Simulation summary

WC predicts that TiCoNi2Al2 (P3m1) has a calculated VBM–CBM gap of 0.00 eV.
HSE06@PBE predicts that Na2HCl (R-3m) (+3% biaxial strain in the (0001) plane, other dimensions held) has a calculated VBM–CBM gap of 4.90 eV.
Measurements on unstrained TlScS2 (P63/mmc) find a band gap of 1.51 eV (optical). HSE06 predicts that TlScS2 (P6_3/mmc) (+2% biaxial strain in the (0001) plane, other dimensions held) has a calculated VBM–CBM gap of 1.45 eV.
vdW-DF2 predicts that ordered GaP0.25As0.5Sb0.25 (Amm2) (on the lattice of Al4PAs2Sb) has a calculated VBM–CBM gap of 0.00 eV.
PBEsol gives TiMo7 (C2/m) a calculated VBM–CBM gap of 0.00 eV.
PBEsol gives CaZn3O4 (R3m) a calculated VBM–CBM gap of 0.97 eV.
LDA gives Nb2Cr2CN (P4mm) (-4.5% uniaxial strain along [100], other dimensions held) a calculated VBM–CBM gap of 0.00 eV.
HSE06@PBE gives Rb2TlBiCl6 (Fm-3m) a calculated VBM–CBM gap of 2.38 eV.
HSE06@PBE gives ordered Hf0.5Zr0.5S2 (P2/m) (+2.25% shear strain between [010] and [100]) a calculated VBM–CBM gap of 1.60 eV.
HSE06@PBE predicts that SnGe2O6 (C2) (-1.2% biaxial strain in the (001) plane) has a calculated VBM–CBM gap of 4.46 eV.
Experimentally, unstrained Ta2C (P-3m1) has a band gap of 0 eV (a metal, no gap). PW91 gives anti-CdI2-type tantalum hemicarbide (+2% biaxial strain in the (0001) plane, other dimensions held) a calculated VBM–CBM gap of 0.00 eV.
When InSe (P63/mmc) is measured, the band gap is 1.28 eV. HSE06@PBE gives β-indium monoselenide (P6_3/mmc) a calculated VBM–CBM gap of 0.98 eV.
B3LYP gives KGeI3 (Pm-3m) a calculated VBM–CBM gap of 1.27 eV.
HSE06@PBE predicts that CuPt-ordered GaAlAs2 (R3m) (-1% biaxial strain in the (0001) plane) has a calculated VBM–CBM gap of 1.48 eV.
MS2 gives HfTiNbN3 (P-3m1) (P-3m1 order with 33% unlike pairs) a calculated VBM–CBM gap of 0.00 eV.
LDA gives CuAlTi2O6 (P4/mmm) a calculated VBM–CBM gap of 0.00 eV.